| Crystal | Symmetry | System | Theory | Result | expt. |
|---|---|---|---|---|---|
| orthorhombic YCu | Cmcm | same cell size and shape as YAu | HSE | mean density of states in a window of roughly ±0.2 eV centred on E_F 0.625 states/eV per atom; Fermi velocity averaged over the Fermi surface 3.173 10⁵ m/s; Hill shear modulus 15.08 GPa; VRH-averaged elastic modulus E 40.53 GPa; Hill-averaged Poisson ratio 0.344; longitudinal wave speed c_L in a polycrystal 3.459 km s⁻¹ | unstrained YCu (Pm-3m): Poisson's ratio = 0.3 (from measured elastic constants) |
| hexagonal Mo4GaPbC2 | P-6m2 | - | r2SCAN-L | average volume per atom 14.5 A^3/atom | - |